Computed values

Cs₂TeCl₄IBr (I4mm) by r2SCAN+D3(BJ)-ATM => static k value 7.7
TiSiO4 (Cmmm) by PBEsol (remark: doubtful) => static k value 103.3 [measured: Ti0.5Si0.5O2 (alloy): static permittivity = 23 (sol-gel film calcined at 600 C, 0.5 kHz to 13 MHz, approximate)]
Ba₂Nb₂O₇ (C2/m) by PBEsol => static k value 8.4
Na2InBiI6 (R3) by PBEsol => static k value 15.1
KBa₂O₆At (R3̄) by PBEsol => static k value 14.0
CaHgF₄ (P4/nmm), 2:2 superlattice by PBEsol => static k value 9.3
Ca2GeSe4 (Ama2) by PBEsol => static k value 14.6
K₂Tl₂SeS₃ (Fmm2) by r2SCAN => static k value 11.0
ordered HgAs₁.₂₅P₀.₇₅ (P1) by PBEsol (remark: doubtful) => static k value 19.6
Na₂SiTeO₆ (R3) by PBEsol => static k value 7.9
Al3GaP4 (Amm2) by r2SCAN => static k value 9.8
Mg6ZrO8 (Fm-3m) by r2SCAN => static k value 12.2
post-perovskite calcium tin oxide, -2% strain applied along the [100] axis by r2SCAN+D3(BJ)-ATM => static k value 12.0 [measured: unstrained CaSnO3 (Pnma): static permittivity = 14 (ceramic)]
chalcopyrite-type zinc silicon phosphide by r2SCAN => static k value 11.2 [measured: static permittivity = 11.52 (average over crystal directions)]
Cs₂CaCdP₂ (P4̄m2) by PBEsol (remark: doubtful) => static k value 13.1
CaCdO₂ (R3̄m) by PBEsol => static k value 16.3
CuGaC₄PN₃ (R3m) by r2SCAN+D3(BJ)-ATM => static k value 3.5
InGaY₂N₄ (R3m), +3.6% strain along [112̄0], no Poisson relaxation by PBEsol (remark: doubtful) => static k value 15.3
Ga₂Sc₂AlN₅ (R3m), P = 6 GPa by r2SCAN => static k value 39.4
antifluorite lithium telluride, -1.5% biaxial strain in (001), no Poisson relaxation by r2SCAN+D3(BJ) => static k value 7.4
wolframite-type indium vanadate (P2/c), +3% biaxial strain in (001), no Poisson relaxation by r2SCAN => static k value 36.5
Cs₂GeF₂Cl₄ (I4/mmm) by PBEsol => static k value 6.7
LiO (P42/mnm), at 6 GPa by r2SCAN => static k value 6.7
Rb₂Li₂ThO₄ (C2/m) by r2SCAN => static k value 10.7